r²SCAN gives cubic perovskite strontium manganite (remark: not the ground state) a largest local magnetic moment (spin contribution) of 2.717 Bohr magnetons. Measurements on it find an ordered moment of 2.6 μB (cubic perovskite, for Mn).
HSEsol gives Zn2SbBr in R3m a calculated bandgap energy of 0.00 eV.
GGA-PBEsol predicts that Ta2O5 (tantalum pentoxide) in Pmmn (+2.25% biaxial strain in (001), no Poisson relaxation) has a calculated bandgap energy of 2.10 eV. In experiments on unstrained Ta2O5 (phase not stated), the band gap is 4.0 eV.
rev-vdW-DF2 predicts that BP (boron phosphide) in P6_3/mmc has a mean atomic volume of 16.0 Å³ per atom. As measured, BP (F-43m) has a volume of 11.68 Å³/atom (diffraction).
MACE-MPA-0 (machine-learned potential) gives HfTa2NbO8 in Imm2 (under uniaxial strain of -3% in the [010] direction, other dimensions fixed) an E_strained − E_unstrained of 15.24 meV per atom and a uniaxial stress σ (positive in tension) of -13.62 GPa.
GGA-PBE predicts that GaGe in F-43m has a mean atomic volume of 24.6 Å³ per atom.
CHGNet 0.3.0 (machine-learned potential) gives VOF (vanadium(III) oxyfluoride) in P2_1/c (uniaxial [001] strain of +0.5%) an E_strained − E_unstrained of 0.125 meV per atom and a uniaxial stress σ (positive in tension) of 0.694 GPa.
GGA-PBE gives Zr6AlSb in C2/m (+1% biaxial strain in the (001) plane) an electronic density of states near the Fermi level (within about 0.2 eV) of 1.071 states/eV per atom.
r²SCAN gives Al4NPAs2 in I-4 a ΔHf of -0.78 eV per atom.
GFN1-xTB (tight binding) predicts that Al3PAs2 in C222 has a mean atomic volume of 21.5 Å³ per atom.
GFN1-xTB (tight binding) predicts that Ga2AlP3 in Cmc2_1 (Cmc21 chemical order, 33% hetero-pairs) has a total energy minus that of the Cmc21 configuration in which 44% of pairs are unlike of 4.208 meV per atom.
GGA-PBE gives Mg4CBr4 in I4/mmm (at 1.5 GPa) a calculated bandgap energy of 0.99 eV.
TPSS predicts that rock-salt VN in Fm-3m has a ΔHf of -1.03 eV per atom. In the lab, VN (Fm-3m) shows a formation enthalpy of -217.3 kJ/mol (B1).
GGA-PBEsol predicts that Zn2SSe in P3m1 has an elastic stiffness constant C33 of 133.0 GPa and an elastic stiffness constant C44 of 26.64 GPa.
GGA-PBE predicts that Ga2AlPAs2 in I-4m2 (+3% biaxial strain in (001), no Poisson relaxation) (remark: doubtful) has a low-frequency dielectric constant of 16.0.
GGA-PBE gives LuBiAl2O6 in R3 (+2.4% biaxial strain in the (0001) plane) a calculated minimum direct band gap of 2.869 eV.
GGA-PBEsol gives FeCo2NiB2 in Cm a ΔHf of -0.30 eV per atom.
GGA-PBEsol predicts that BaSrHfPbO6 in F-43m has a lowest optical-branch frequency at the BZ center (negative for an imaginary mode) of -154.2 1/cm.
GGA-PBE predicts that As2O2Te in R3m has an electron effective mass of 0.24 m_0.
PBE+D3(BJ) gives SnMoSe4 in P-6m2 a lowest optical-branch frequency at the BZ center (negative for an imaginary mode) of 25.97 1/cm.
GGA-PBE predicts that calcite-type vanadium borate has a θD^el of 769.7 K.
WC predicts that W7Cr in C2/m has an electronic density of states near the Fermi level (within about 0.2 eV) of 0.533 states/eV per atom.
LDA gives rock-salt PbSe in Fm-3m (-2% uniaxial strain along [111]) an E_strained − E_unstrained of 1.463 meV per atom and a uniaxial stress σ (positive in tension) of -0.939 GPa.
GGA-PBEsol gives In2Ga2N3As in R3m a ΔHf of -0.09 eV per atom.